DFT results

We ran HSE06, intrinsic part, bands filled at 300 K on TaW2 (space group Fmmm) and found that its spin-Hall conductivity (SHC) at the HSE06 level is -1019 ħ/e S/cm and its SHC for spin along the spin-current direction (HSE06) is 267 ħ/e S/cm.
We ran r2SCAN+rVV10 on NaMgPdAgSb2 (space group Pmm2) and found that its shear modulus μ is 26 GPa and its modulus of elasticity in tension is 68 GPa.
When Sc2ZrN3 (space group Immm) (spin-orbit: if heavy) is calculated with phonons alone in r2SCAN, at 300 K, the resistivity due to phonon scattering at 300 K, calculated with the r2SCAN functional and any correction for spin-orbit interaction is 11.18 uOhm cm and the electron λ_mfp (300 K, r2SCAN, any SOC correction applied) is 12.9 nm.
When SrNiC2 (space group P41) (temperature: 600, bands: hse06, carriers: electrons, doping: 19) is calculated with AMSET without the carriers' screening of phonons (r2SCAN's bands fitted to HSE06's, with spin-orbit coupling), the AMSET electron drift mobility at T = 600 K is 16 cm² V⁻¹ s⁻¹, the electron mobility μe at 600 K along the second-highest-mobility axis (AMSET) is 20 cm² V⁻¹ s⁻¹, the ratio of POP to total scattering rate for electrons in the pristine crystal at T = 600 K is 100 %, the electron POP scattering rate at 600 K (undoped crystal) is 96.0 per ps, the AMSET carrier mobility at an n-type doping level of 10¹⁹ cm⁻³ and T = 600 K is 15 cm² V⁻¹ s⁻¹ and the σ (AMSET, ne = 10¹⁹ cm⁻³, T = 600 K) is 24 S/cm.
We ran r²SCAN on Li5SbO5 (space group C2/m) and found that its incompressibility is 103 GPa.
We ran r²SCAN on GaAsO4 (space group Cmmm) (temperature: 300) and found that its lattice contribution to the thermal conductivity at 300 K, maximized over direction (Boltzmann equation, r2SCAN functional) is 41.54 W/mK, its direction-averaged phonon thermal conductivity of the isotopically pure crystal at 300 K from the Boltzmann transport equation with r2SCAN is 31.12 W/mK, its relative weight of four-phonon processes in the scattering of heat-conducting phonons at 300 K (r2SCAN Boltzmann transport) is 7.7 %, its mean free path above which phonons carry half of the heat at 300 K (Boltzmann transport, r²SCAN) is 52.1 nm, its a-axis lattice thermal conductivity at 300 K (r2SCAN, phonon BTE) is 13.59 W/mK and its κL along b at 300 K (r2SCAN, phonon BTE) is 37.29 W/mK.
When the (21-30) facet of (SF3)(BF4) (space group P6_3mc) is calculated with r2SCAN+rVV10, the surface energy σ is 0.15 J m-2.
We ran r2SCAN, for the best-conducting or the mean polarisation on CaNd2B15H2 (space group I4/mmm) and found that its lowest plasmon energy ħω_p (highest-conductivity or averaged polarization) is 1.78 eV.
When Ta2Ge (space group Pnma) is calculated with r²SCAN, the spin polarization of the current (negative for minority spin) is 0.00 %, the smallest principal value of the plasma frequency tensor is 2.64 eV, the maximum plasma frequency over all directions is 3.60 eV, the ρ0λ is 22.7 10⁻¹⁶ Ω m², the resistivity times electron mean free path along the axis where the product is smallest is 19.2 10⁻¹⁶ Ω m² and the ρλ figure of merit along the least favorable axis is 32.3 10⁻¹⁶ Ω m².
When Cr2TiO5 (space group C2/c) is calculated with r2SCAN+U, the magnetization M is 0.00 μB per atom.
We ran r²SCAN on a ScTi2Ru3(213) slab (space group P4/mmm) and found that its surface energy σ is 2.69 J m-2.
We ran r2SCAN+DMFT at 600 K with no U on the anions on Mg4Ti3TaN8 (space group R-3m) (double counting: following, bands: r2scan, kelvin: 600, wavelength: 5000) and found that its band gap in the paramagnetic state (DMFT optics) is 0.0 eV, its reflectivity at 5000 nm (DMFT) is 92 %, its optical absorption coefficient α at λ = 5000 nm (DMFT) is 27.5 per μm, its conductivity spectral weight from 0 to 0.5 eV in DMFT, normalised to its band-theory value is 96 %, its flat-surface solar absorptivity calculated by DMFT is 72 % and its DMFT-calculated visible light transmission (VLT) through a 10 nm metal layer is 72 %.
We ran r2SCAN+U on V2WO8 (space group P2_1/c) and found that its crystal density is 4.37 g/cm^3 and its energy above the lowest-energy combination of other phases is 26 meV/atom.
We ran Boltzmann equation in r2SCAN on Be2Si9S20 (space group I-42m) (temperature: 300) and found that its Tr(κL)/3 at 300 K from DFT (r2SCAN) and the Boltzmann transport equation is 3.84 W/mK, its mean relative phonon linewidth at 300 K (r2SCAN) is 1.5 % and its coherence fraction κC/(κP + κC) at 300 K from r2SCAN BTE calculations is 13.42 %.
When BaLa2NbN4F (space group I4/mcm) is calculated with r2SCAN with independent particles and HSE06's gap, the variation of the optical absorption onset with polarisation is 0.18 eV, the ε∞ (IPA) is 6.54, the theoretical maximum solar cell efficiency for a film 500 nm thick is 8.9 % and the α at λ = 589 nm is 0.06 per μm.
When In2Se3 (space group Cm) is calculated with optB86b-vdW, the cell volume per atom is 26.2 Å³/atom. Experiment gives In2Se3 (R-3m) a volume of 27.85 Å³/atom (diffraction).
When NaBaBr3 (space group Pnma) is calculated with a fit to the RPA's screening (on r2SCAN's bands), the range-separation parameter μ is 1.19 Å⁻¹.
When the (331) surface of MgIn3N4 (space group P-43m) is calculated with r²SCAN, the surface energy σ is 1.46 J m-2.
When Mg3Ti3O2N4 (space group P-3m1) is calculated with r²SCAN, the smallest principal value of ħω_p is 0.15 eV, the Ep,mid/Ep,max of the three principal plasma energies is 1, the planar-surface αs is 53 %, the light transmittance τv of a layer of thickness 10 nm under daylight illumination is 82 %, the localized surface plasmon resonance quality factor −ε1/ε2 at 633 nm is 0.00 and the reflectance R at λ = 633 nm is 17 %.
When BaMgAsH (space group P4/nmm) is calculated with r²SCAN, the incompressibility is 39 GPa.
We ran phonons alone in r2SCAN, at 300 K on Ta4CoSi (space group Cmmm) and found that its r2SCAN electron mean free path at 300 K is 1.9 nm.
We ran r2SCAN+rVV10 on RbSi3As3 (space group Pmn21) and found that its enthalpy of formation is -0.30 eV atom⁻¹.
When BaAg2GeS4 (space group I-42m) is calculated with HSE06, the cell volume per atom is 23.9 Å³/atom. Experiment gives it a volume of 23.36 Å³/atom (diffraction).
When GaSiAsSe (space group R3m) is calculated with DD-r2SCANH with spin-orbit coupling, the theoretical bandgap energy is 1.56 eV.
We ran HSE06 on ZnSnN2 (space group P3m1) and found that its enthalpy of formation is 0.17 eV atom⁻¹.
When Hg2BeTe3 (space group Cc) is calculated with HSE06, the theoretical smallest direct gap is 1.16 eV.
When MgSnN2 (space group P-4m2) (temperature: 300) is calculated with GGA-PBEsol, the lattice thermal conductivity along the most conductive direction at 300 K from the Boltzmann transport equation with PBEsol is 86.07 W/mK, the κl,avg (300 K, isotopically pure, BTE, PBEsol) is 91.03 W/mK, the four-phonon scattering fraction for heat-carrying phonons at 300 K (BTE, PBEsol) is 3.4 %, the phonon mean free path at 50% cumulative lattice thermal conductivity at 300 K (BTE, PBEsol) is 173.1 nm, the PBEsol lattice thermal conductivity κa at T = 300 K from the Peierls–Boltzmann equation is 86.07 W/mK and the lattice thermal conductivity along the b axis at 300 K from the Boltzmann transport equation with PBEsol is 86.07 W/mK.
We ran r²SCAN on NaTaW2Si6N12 (space group P-62m) and found that its cell volume per atom is 11.3 Å³/atom.
When Cu2AgSnP7 (space group P-1) is calculated with HSE06, the enthalpy of formation is -0.14 eV atom⁻¹.
We ran GGA-PBEsol on DyCuAl3 (space group I4mm) and found that its shear modulus μ is 50 GPa and its modulus of elasticity in tension is 127 GPa.
We ran optB86b-vdW on RbRuOF5 (space group P1) and found that its cell volume per atom is 15.5 Å³/atom.
We ran r2SCAN+rVV10 on a Mg2ZnSe6(10-1) slab (space group P2_1/c) and found that its surface energy σ is 0.56 J m-2.